When Ba2GaVO6 in Fm-3m, #225 is calculated with HSE06, the calculated band gap is 2.85 eV.
When BeZnGe2N4 in I-4, #82 is calculated with r2SCAN, the calculated band gap is 2.87 eV.
We ran BEEF-vdW on LuCuSn in P63/mmc, #194 and found that its calculated band gap is 0.00 eV.
When InGa3PSb3 in Pmm2, #25 is calculated with HISS, the calculated band gap is 1.15 eV.
We ran HSE06 on chalcopyrite AgInSe2 in I-42d, #122 (-4.5% axial strain in the [110] direction) and found that its calculated band gap is 0.95 eV. When unstrained AgInSe2 (chalcopyrite, I-42d) is measured, the band gap is 1.2 eV (direct).
When Sc2ZrPt3 in Immm, #71 is calculated with AM05, the calculated band gap is 0.00 eV.
When Na2CsNbO4 in I-42m (on the lattice of Na2TlNbO4) is calculated with GAM, the calculated band gap is 3.95 eV.
When Hg2MgTe3 in Imm2, #44 is calculated with B1WC, the calculated band gap is 0.91 eV.
When VMo in P4/nmm is calculated with WC, the calculated band gap is 0.00 eV.
We ran PBEsol on orthorhombic LaTaO4 ((010)-plane biaxial strain: -1.2%) and found that its calculated band gap is 3.48 eV.
When ZrPtGa in P63/mmc, #194 (ε = +1.5% along [11-20], all other strain components zero) is calculated with r²SCAN+SOC, the calculated band gap is 0.00 eV.
We ran TPSS on Cs2SrH4 in I4/mmm (on the lattice of Cs2CaH4) and found that its calculated band gap is 3.10 eV.
We ran HSE06 on Ni2C in I4/mcm, #140 (remark: doubtful) and found that its calculated band gap is 0.00 eV.
When BeCdSSe in P3m1, #156 is calculated with PBEsol, the calculated band gap is 1.01 eV.
We ran HSE06 on Pb2CGe in P63mc and found that its calculated band gap is 0.00 eV.
We ran TPSS on CdGa in P-6m2, #187 and found that its calculated band gap is 0.00 eV.
When Al4AsS3 in I4/mmm, #139 (+2.4% axial strain in the [001] direction) is calculated with rVV10, the calculated band gap is 0.00 eV.
When Ti4Pt4Pb3Si in Amm2, #38 is calculated with r2SCAN, the calculated band gap is 0.63 eV.
When W2ReS5Te in Cm, #8 is calculated with r²SCAN+D3(BJ), the calculated band gap is 0.00 eV.
When ZrVNb2N4 in Pmm2, #25 (in the ZrTaNb2N4 lattice) is calculated with HSE06, the calculated band gap is 0.00 eV.
When Nb2MoZn in P4/mmm, #123 (-2.25% axial strain in the [110] direction) is calculated with HSE06, the calculated band gap is 0.00 eV.
When NbCu2 in P6/mmm (at 12 GPa) is calculated with WC, the calculated band gap is 0.00 eV.
We ran HSE06 on NbVSi in P4/nmm, #129 and found that its calculated band gap is 0.00 eV.
When Sc3Hf2AlRh6 in Immm, #71 is calculated with r²SCAN+SOC, the calculated band gap is 0.00 eV.
We ran evGW@r²SCAN on ordered GaTe0.5Se0.5 in R3m, #160 and found that its calculated band gap is 1.54 eV. Measurements on GaTe0.5Se0.5 (alloy, monoclinic, C2/m) find a band gap of 1.8 eV (nanostructure, photoluminescence).
When ScAg2Zn in Fm-3m is calculated with HSE06, the calculated band gap is 0.00 eV.
We ran rev-vdW-DF2 on Li2SnI4 in C2/m, #12 and found that its calculated band gap is 2.13 eV.
When Ga2AlN2P in P3m1, #156 is calculated with HSEsol, the calculated band gap is 0.00 eV.
We ran GW (G₀W₀@HSE06) on Mg2CuGaSe4 in I-42m, #121 and found that its calculated band gap is 2.45 eV.
When YCuSe2 in Pnma, #62 is calculated with HSE06, the calculated band gap is 2.23 eV.
We ran PBEsol on alpha-ZnP2 in P43212, #96 ((001)-plane biaxial strain: +3%) and found that its calculated band gap is 1.16 eV. Experimentally, unstrained ZnP2 (P43212) has a band gap of 2.1 eV (single crystal, indirect gap).
We ran HSE06 on K2PbSeTe in P21/m and found that its calculated band gap is 1.59 eV.